Simulation summary

tetragonal AuK₂Cs₂ (#123) was studied in r2SCAN, where its formation energy from the elements equals -0.13 eV per atom.
Within HSE06+D3, tetragonal Al₂CuAgTe₄ (#82) is found to have a volume of 27.7 Å3/atom.
Within r2SCAN, rhombohedral Au₁₂Cu₆Li (#148) is found to have a shear modulus μ of 30 GPa and a Young's modulus of 85 GPa.
tetragonal Al₁₆Fe₃Y₄ (#123) was studied in r2SCAN, where its shear modulus μ equals 68 GPa and its Young's modulus equals 162 GPa.
Within r2SCAN, HfTi2O (Cmmm) is found to have a volume of 14.5 Å3/atom.
Cu2GeSeS2 (Cmc21) was studied in r2SCAN, where its bulk modulus B equals 76 GPa.
InAs (P4/nmm) was studied in r2SCAN+rVV10, where its volume equals 24.2 Å3/atom. Measurements on InAs (F-43m) find a volume of 27.79 Å³/atom (diffraction).
cubic Pt₃Mo (#221) was studied in r2SCAN, where its bulk modulus B equals 268 GPa.